Simulation summary

Compound & Space group & Case & Method & Remark & Result & measured \\
\hline
Ta$_3$Nb$_3$Pt$_2$ intermetallic & R32 & 1 + 1 superlattice & HSE06 & - & calculated energy gap 0.00 eV & - \\
TaSe$_2$ (tantalum selenide) & R$\bar{3}$m & - & SCAN & - & density of states N(E) averaged over approximately E$_F$ ± 0.4 eV 0.471 states/eV per atom & - \\
orthorhombic ordered Ba0.5Sr0.5Se0.25S0.25Te0.5 & No. 25 & 1:1 superlattice & HSE06 & - & calculated energy gap 2.43 eV & - \\
inverse Heusler Fe$_2$CoGe & - & - & OFR2 & - & density of states N(E) averaged over approximately E$_F$ ± 0.4 eV 0.599 states/eV per atom; electron spin polarization in an energy window around E$_F$ 1.49 %; maximum local spin moment 2.677 μ_B & - \\
LaScAg$_2$Cd$_2$P$_4$ & P3m1 & 1 + 1 superlattice & PET-OMat-S (machine-learned potential) & - & isotropic shear modulus μ (Hill approximation) 35.90 GPa; VRH-averaged elastic modulus E 92.87 GPa; stiffness matrix element C11 133.8 GPa; stiffness matrix element C12 50.10 GPa; stiffness matrix element C13 49.22 GPa; stiffness matrix element C33 111.8 GPa & - \\
zinc blende ScN & - & - & PBEsol & - & bulk modulus B$_0$ 149 GPa & ScN (Fm-3m): bulk modulus 221 GPa (powder, synchrotron XRD in a diamond anvil cell to 53.9 GPa) \\
ε-Fe$_3$N & - & - & r2SCAN & doubtful & cell volume per atom 10.2 Å³/atom & volume 10.58 Å³/atom (diffraction) \\
Bi$_2$TaVO$_8$ (bismuth tantalum vanadium oxide) & P2/c & 2 + 2 superlattice & HSE06 & - & density ρ 7.179 g/cm^3; average nearest-neighbour interatomic distance 1.872 Å; cell length a 6.168 Å; b lattice parameter 10.42 Å; cell length c 6.189 Å; lattice parameter β (conventional cell) 115.2 degrees & - \\
SnPbSb$_2$O$_4$Cl$_2$ & Amm2 & - & WC & - & calculated energy gap 1.76 eV & - \\
Sc4BC & P-4m2 & 2 + 2 superlattice & PBEsol & - & formation energy -0.25 eV per atom & - \\
La$_4$Pd$_4$CuAg intermetallic & Pmma & 2 + 2 superlattice & PBEsol & - & formation energy -0.58 eV per atom & - \\
Ba$_2$ZrNbO$_6$ (barium zirconium niobium oxide) & Pmma & 2 + 2 superlattice & SCAN+rVV10 & - & cell volume per atom 14.2 Å³/atom & - \\
LaAlTeSe & P1 & 2 + 2 superlattice & PBEsol & - & isotropic shear modulus μ (Hill approximation) 36.94 GPa; VRH-averaged elastic modulus E 91.76 GPa; Poisson's ratio (Voigt–Reuss–Hill average) 0.242; isotropic aggregate V$_P$ 4.275 km/s; v$_t$ (polycrystal) 2.494 km/s; θ$_D$ from the mean sound velocity 277.9 K & - \\
SrRhO (strontium rhodium oxide) & P4$_2$/mmc & - & TM & - & density of states N(E) averaged over approximately E$_F$ ± 0.4 eV 0.698 states/eV per atom & - \\
TiCoRhSi & Cmme & 1 + 1 superlattice & PET-OMat-S (machine-learned potential) & - & cell volume per atom 12.9 Å³/atom & - \\
HfTiInGa intermetallic & P4mm & - & LDA & doubtful: it includes the strain energy of another functional's geometry & formation energy -0.37 eV per atom & - \\